crystal & space group & system & functional & remark & result & measured \\
\hline
Sr$_2$MnSO$_6$ & #225 & - & PET-OMat-S (machine-learned potential) & not the ground state & bulk modulus 141 GPa & - \\
HfZr$_2$Co$_3$Zn$_3$In$_3$ & #44 & - & r²SCAN+rVV10 & - & volume 15.9 Å³/atom & - \\
PdPtF$_6$ & #148 & - & HSE06 & doubtful: it relaxed to a cell whose proportions differ from the given one's by over 8% & volume 14.6 Å³/atom & volume 13.11 Å³/atom (diffraction) \\
Ba2CN2I2 & C2/m & - & r2SCAN & without LO-TO splitting & top optical phonon 2017 cm-1 & - \\
Al$_2$STe$_2$ & #44 & - & r2SCAN & - & density 3.826 g/cm³; mean distance to the nearest neighbour 2.378 Å; lattice constant a 4.147 Å; lattice constant b 12.06 Å; lattice constant c 5.921 Å; mean distance from the Al site to its first shell of neighbours 2.197 Å & - \\
Pt$_7$Ga & #225 & constrained to the Rh$_7$Ga lattice & OFR2 & - & calculated band gap 0.00 eV & - \\
Ca$_4$Bi$_6$O$_{13}$ & #38 & 20 GPa & MACE-MPA-0+D3(BJ) (machine-learned potential) & without LO-TO splitting & top optical phonon 790 cm-1 & - \\
ordered AlP$_{0.25}$As$_{0.75}$ & #115 & - & LDA & - & elastic Debye temperature 418.0 K & - \\
magnesium monoxide & #136 & - & DD-r²SCANH & - & calculated band gap 7.19 eV & MgO (rock salt, Fm-3m): band gap 7.7 eV \\
Au2TeS3 & Cc & - & PET-OMAD-S (machine-learned potential) & - & volume 22.6 Å³/atom & - \\
CsVOBr$_3$Cl & #1 & constrained to the RbVOBr$_3$Cl lattice & DD-PBE0+SOC & - & calculated smallest direct gap 2.642 eV & - \\
Cs$_5$AgCl$_4$ & #139 & -0.8% axial strain in the [001] direction & HSE06 & - & calculated band gap 1.90 eV & - \\
alpha-cobalt metal & #194 & -2% axial strain in the [1$\bar{1}$00] direction & r2SCAN & doubtful: the result may have an error that comes from the set-up or the analysis; without LO-TO splitting & top optical phonon 144 cm-1 & - \\
calcia & #194 & (0001) plane strained biaxially by -0.75% & r²SCAN+D4 & - & energy relative to the unstrained cell 1.369 meV/atom; mean in-plane stress, positive in tension -2.171 GPa & - \\
nickel tungsten oxide & #13 & (100) plane strained biaxially by +3% & r²SCAN+rVV10 & not the ground state & net moment 0.33 μB/atom & - \\
Cr3N2 & R-3m & - & SevenNet-0 (machine-learned potential) & - & volume 9.1 Å³/atom & - \\